First-principles data

Compound	Symmetry	System	Theory	Remark	Calculated bandgap [eV]	experiment
SiO2	P213	-	PBEsol	-	5.63	SiO2 (amorphous, fused silica): band gap 9.0 eV (298 K)
hexagonal K3Sb	-	at a pressure of 1.5 GPa	HSE06	-	1.13	K3Sb (hexagonal, Na3As type, P63/mmc): band gap 1.1 eV (n-type)
AgLiCSe3	Cc	at a pressure of 1.5 GPa	BLYP+D3	-	1.08	-
Al2Ga3InN6	Cm	biaxial ε∥ = +3%, (010) plane	HSE06@PBE	-	2.43	-
Hg3Cd3Mg2Te8	P222	-	HSE06@PBE	-	1.19	-
CdMgTe2	P3m1	+0.8% biaxial strain in the (0001) plane	PBE	-	1.36	-
Ta2YLuO8	P2	-	PBE	-	4.15	-
HgCuAgI4	P222	+2% (001) biaxial strain, out-of-plane dimension fixed	PBE	-	0.56	-
orthorhombic TaNaO3	Pnma	-	LDA	-	2.67	band gap 4.0 eV (perovskite, powder, solid-state synthesis at 850 °C)
Al2SeS	-	ultrathin sheet, biaxial in-plane strain ε = +1.5%	r2SCAN	-	2.34	-
K2TaVO6	Fm-3m	on the lattice of K2TaNbO6	HSE06	-	1.61	-
gamma-Si3N4	Fd-3m	biaxial ε∥ = +2.4%, (001) plane	HSE06@PBE	-	4.22	unstrained Si3N4 (cubic spinel, Fd-3m): band gap 4.8 eV (powder, soft X-ray absorption and emission spectroscopy)
GeSe	-	ultrathin sheet, biaxial in-plane strain ε = -1%	PBE	-	0.77	-
PdCo3Si4	R3	biaxial ε∥ = -1%, (10-10) plane	PBEsol	-	0.00	-
Hg4TeSe2S	P-42m	constrained to the Cd4TeSe2S lattice	WC	-	0.00	-
CrBiMoSb3	Pm	+2.4% uniaxial strain along [100], other dimensions held	PW91	-	0.00	-
BO2N	-	sheet, +1% uniaxial strain in its plane, at right angles to a shortest lattice vector	PBE0@PBE	-	3.24	-
AlN	P63/mmc	-	HSE06@PBE	-	2.92	AlN (P63mc): band gap 6.19 eV (7 K)
Al2PAs	P3m1	[0001] axis strained uniaxially by +2%	PBE	-	1.22	-
body-centered cubic Sn	-	-	PBE+D2	-	0.00	Sn (α, Fd-3m): band gap 0.0 eV (300 K)
Pd2La	P6/mmm	biaxial ε∥ = +1%, (0001) plane	PBEsol	-	0.00	-
Ga3Ag3Ca2	Pm	-	vdW-DF2	-	0.00	-
MoWS3Se	P3m1	+3% (0001) biaxial strain, out-of-plane dimension fixed	HSEsol	-	1.01	-
ZnMgCl4	P-4m2	[110] axis strained uniaxially by -2%	HSE06@PBE	-	5.64	-
TiSiO4	P-3m1	-	PBE0	-	5.50	-
GeS	-	sheet	HSE06@PBE	-	2.43	-
hexagonal BN	-	+1.5% (0001) biaxial strain, out-of-plane dimension fixed	HSE06@PBE	-	4.64	unstrained BN (hexagonal, P63/mmc): band gap 5.96 eV (indirect)
MoSeTe	R3m	+4.5% [1-100]/[11-20] shear strain	GW (G0W0@PBE)	-	0.82	-
In2NSb	Cm	-	LDA	-	0.00	-
PbGeZrTiO6	Pmm2	-	HSE03	doubtful: the step to a band edge, which was taken from another method's bands, may not hold here	2.71	-
HfRe2	P63/mmc	+1.5% biaxial strain in the (0001) plane	r2SCAN	-	0.00	unstrained HfRe2 (C14, P63/mmc): band gap 0 eV (a metal, no gap)
Pt4VSi3	Pm	-	WC	doubtful: it relaxed to a cell whose proportions differ from the given one's by over 8%	0.00	-